Calculated properties

Task: estimate the rev-vdW-DF2 result for Pd2Se3S (P21) (-1.5% biaxial strain in the (001) plane).
Answer: average of the two in-plane principal stresses (tension taken as positive) -1.536 GPa

Task: estimate the GGA-PBEsol result for orthorhombic C1 O4 Si1 (C222_1) ([001] axis strained uniaxially by -1.2%).
Answer: unit-cell edge length a 6.274 Å, unit-cell edge length b 6.275 Å, c lattice constant 6.162 Å, ρ 2.850 g/cm3, average nearest-neighbour interatomic distance 1.426 Å and shortest bond length from Si to its first coordination sphere 1.629 Å

Task: estimate the GGA-PBEsol result for monoclinic ordered Ga0.75Al0.25N (Pm) (remark: doubtful).
Answer: m_h* (harmonic average over directions) 0.575 m_e

Task: estimate the PBE+D3(BJ) result for Hf2S3Te (P3m1).
Answer: ρ 6.807 g/cm3, average nearest-neighbour interatomic distance 2.596 Å, unit-cell edge length a 3.662 Å, c lattice constant 12.20 Å and mean distance between the hafnium site and the 6 closest atoms 2.627 Å

Q: What does HSE06@PBE give for monoclinic As1 O10 P1 Sb2 (C2) ([001] axis strained uniaxially by -1.5%)?
A: The calculated smallest direct gap is 3.971 eV.

Task: estimate the GGA-PBE result for NaLi3H4 (Pmmm) (+1.5% biaxial strain in the (100) plane).
Answer: unit-cell edge length a 2.971 Å, unit-cell edge length b 4.336 Å, c lattice constant 6.142 Å, ρ 1.004 g/cm3, average nearest-neighbour interatomic distance 2.068 Å and shortest bond length from Li to its first coordination sphere 2.008 Å

Task: estimate the DFT-LDA result for orthorhombic ordered Sn0.5Si0.25Ge0.25O2 (Cmmm) (P = 4 GPa).
Answer: calculated smallest direct gap 1.369 eV

Task: estimate the GGA-PBEsol result for orthorhombic ordered Mg0.25Cd0.5Zn0.25Se (Amm2) ([100] axis strained uniaxially by -3.6%) (remark: doubtful).
Answer: orientationally averaged electronic relative permittivity ε_r,∞ 7.023 and isotropically averaged refractive index n(λ → ∞) 2.650

Q: What does GGA-PBEsol give for tetragonal Ga2 In1 La1 S6 (P4/mmm)?
A: The ΔH_f is -0.67 eV per atom.

Q: What does WC give for rhombohedral Al1 O3 Y1 (R-3)?
A: The m_h* (harmonic average over directions) is 1.610 m_e.

Task: estimate the r2SCAN meta-GGA result for CsPbI2Br perovskite (P4/mmm).
Answer: volume per atom 48.0 A^3/atom
In the lab, CsPbI2Br (P21/m) shows a volume of 48.16 Å³/atom (295 K, diffraction).

Q: What does GGA-PBEsol give for tetragonal Cl6 Cs2 Ga1 Li1 (P4/mmm)?
A: The CBM effective mass is 0.63 m_e.